Task: estimate the r2SCAN+rVV10 result for LaInSb2 (P21/m).
Answer: incompressibility 58 GPa

Q: What does r2SCAN+rVV10 give for a (01-12) slab of Ca2MgTe3 (P-3m1)?
A: The γ_surf is 0.43 J/m^2.

Q: What does HSE06 with spin-orbit coupling where it matters, averaged at 300 K, over all directions give for CdZnAs2 (Pca21) (carriers: holes)?
A: The avg. mh* at the HSE06 level is 0.38 m0.

Task: estimate the rev-vdW-DF2 result for SbTe (P-3m1).
Answer: volume 32.5 Å³ per atom

Q: What does hybrid DFT (HSE06) give for CuBe2BSe4 (I-42m)?
A: The computed minimum direct band gap is 3.06 eV, the computed energy gap including spin-orbit interaction is 2.96 eV, the ρ_calc is 4.98 g/cm3 and the energy relative to competing phases is 4 meV per atom.

Q: What does anisotropic Eliashberg theory in r2SCAN give for Mg2AgB3 (P-3m1)?
A: The anisotropic Migdal–Eliashberg critical temperature Tc calculated with r²SCAN is 39.8 K.

Task: estimate the r2SCAN+rVV10 result for Ca2PtInGaAs3 (P3m1).
Answer: heat of formation -0.86 eV atom⁻¹

Q: What does DFT (r2SCAN) give for MgScN2 (R-3m)?
A: The total magnetic moment per atom is 0.18 μB/atom.

Q: What does DFT (r2SCAN) give for a (10-12) slab of ScNbB4 (P6/mmm)?
A: The γ_surf is 2.86 J/m^2.

Task: estimate the DFT (r2SCAN) result for LiMgMn2GeAs (P4mm).
Answer: heat of formation -0.49 eV atom⁻¹

Task: estimate the HSE06+D3 result for Bi2S3 (R-3m).
Answer: volume 24.8 Å³ per atom
As measured, Bi2S3 (Pnma) has a volume of 25.11 Å³/atom (diffraction).

Task: estimate the DFT (r2SCAN) result for spinel ZnCo2O4 (temperature: 300).
Answer: LTC in the direction of easiest heat flow at 300 K from the phonon Boltzmann equation at the r2SCAN level 57.73 W m⁻¹ K⁻¹, lattice contribution to the thermal conductivity at 300 K (directional average, single isotope per element, r2SCAN + BTE) 60.01 W m⁻¹ K⁻¹, τ_4ph⁻¹/τ_tot⁻¹ for heat-carrying modes (r2SCAN-BTE, T = 300 K) 4.1 %, cutoff MFP giving half of the total lattice thermal conductivity at 300 K by the BTE with the r2SCAN meta-GGA 216.4 nm, r2SCAN-BTE κl ∥ a at 300 K 57.73 W m⁻¹ K⁻¹ and κph(300 K) parallel to b from the Peierls–Boltzmann equation at the r²SCAN level 57.73 W m⁻¹ K⁻¹

Q: What does an optimally tuned hybrid (PBE-based) give for Ba4Al6O13 (I-43m)?
A: The tuned short-range Hartree–Fock exchange fraction is 24.0 % and the spatial spread of the Wannier orbital on which the hybrid functional is tuned is 2.12 Å².

Q: What does Boltzmann equation in the hybrid HSE06 give for CsHg2AlSe4 (P3121) (temperature: 300)?
A: The HSE06-BTE ⟨κl⟩ at 300 K is 0.36 W m⁻¹ K⁻¹, the lowest principal lattice thermal conductivity (LTC) at 300 K from an HSE06 phonon BTE calculation is 0.14 W m⁻¹ K⁻¹, the ratio of largest to smallest principal lattice thermal conductivity at 300 K from the phonon Boltzmann equation at the HSE06 level is 3.44, the phonon ⟨Γ/ω⟩ at 300 K (HSE06, BTE) is 4.60 % and the relative weight of the Wigner coherence term in κ_lat at 300 K (BTE with the HSE06 hybrid functional) is 36.00 %.

Q: What does the Bethe-Salpeter equation (on r2SCAN's bands) give for Cs2AgVSe4 (Fddd)?
A: The lowest singlet exciton binding energy from the Bethe–Salpeter equation is 1.018 eV, the offset above S1 of the lowest singlet exciton that is not optically dark is 204 meV and the singlet–triplet exchange splitting of the lowest exciton is 133.5 meV.

Q: What does r2SCANh give for IrTaO4 (I41md) (remark: without LO-TO splitting)?
A: The maximum zone-center phonon frequency (no LO-TO splitting) is 860 cm⁻¹.